DFT results

Within DFT-PBEsol, Al3GaTe4 (I422) is found to have an E_f of -0.21 eV per atom.

Hf2Ta3 (C2/m) was studied in DFT-PBEsol (remark: doubtful: it includes the strain energy of another functional's geometry), where its E_f equals 0.11 eV per atom.

Experiment gives SnO2 (P42/mnm) a formation enthalpy of -577.6 kJ/mol, or -1.995 eV/atom (298 K). SnO₂ (I-4) was studied in DFT (LDA) (remark: doubtful: it includes the strain energy of another functional's geometry), where its E_f equals -1.51 eV per atom.

CaGaSi₃ (Fmm2) was studied in MACE-MPA-0 (machine-learned potential) (remark: doubtful: it relaxed to a cell whose proportions differ from the given one's by over 8%), where its E_f equals -0.12 eV per atom.

LiMg₂ (P6₃/mmc) was studied in PBE+D3(BJ), where its E_f equals -0.04 eV per atom.

MoCrB₄ (R-3m) was studied in DFT-PBE, where its E_f equals -0.42 eV per atom.

CdIn₂Se₄ (P-42m) was studied in DFT-PBE, where its E_f equals -0.58 eV per atom.

As measured, SrSi2 (I41/amd) has a formation enthalpy of -0.4177 eV/atom (298 K, Knudsen effusion mass spectrometry and weight loss). cubic SrSi₂ was studied in revTPSS (remark: doubtful: it includes the strain energy of another functional's geometry), where its E_f equals -0.44 eV per atom.

Within DFT-PBEsol, Mo₃CrN₄ (P-3m1) is found to have an E_f of -0.61 eV per atom.

ordered Zn₀.₇₅Cd₀.₂₅P₂ (C222) was studied in PBE+D3, where its E_f equals -0.16 eV per atom.

TiIrSi₂ (Pmc2₁) was studied in DFT-PBEsol, where its E_f equals -0.59 eV per atom.

ordered Si₀.₇₅Ge₀.₂₅O₂ (P-4m2) was studied in DFT-PBEsol, where its E_f equals -2.54 eV per atom.

Within r²SCAN+D3(BJ), vacancy-ordered double perovskite Cs₂PbCl₆ (remark: doubtful: it includes the strain energy of another functional's geometry) is found to have an E_f of -1.67 eV per atom.

Na₂AgAs (Cmcm) was studied in DFT (LDA), where its E_f equals -0.40 eV per atom.

Within PBE+D3(BJ), Ga₆Te₂SSe₃ (P321) is found to have an E_f of -0.50 eV per atom.

TaSbNbAsO₁₀ (Amm2) was studied in MACE-MPA-0 (machine-learned potential), where its E_f equals -2.02 eV per atom.

CaHfO₂F₂ (R3m) was studied in DFT (LDA), where its E_f equals -3.91 eV per atom.

HfTaSi₂ (R-3m) was studied in DFT-PBE (remark: doubtful: it includes the strain energy of another functional's geometry), where its E_f equals -0.31 eV per atom.

Within PBE+D3, ordered Ge₀.₅Si₀.₅O₂ (C222₁) (remark: doubtful: it includes the strain energy of another functional's geometry) is found to have an E_f of -2.03 eV per atom.

Y₃In₂Al₃N₈ (Cm) was studied in DFT-PBE (remark: doubtful: it includes the strain energy of another functional's geometry), where its E_f equals -0.82 eV per atom.

Y₄TaSbNb₂O₁₆ (C2) was studied in DFT (r2SCAN) (remark: doubtful: it includes the strain energy of another functional's geometry), where its E_f equals -3.26 eV per atom.

Within DFT-PBE, Mg₆Al₃BS₁₂ (Pm) is found to have an E_f of -1.17 eV per atom.

Within vdW-DF, HfZrSn2O8 (P222) is found to have an E_f of -2.54 eV per atom.

Within DFT-PBEsol, ZrSi₂N₄ (Imma) is found to have an E_f of -0.95 eV per atom.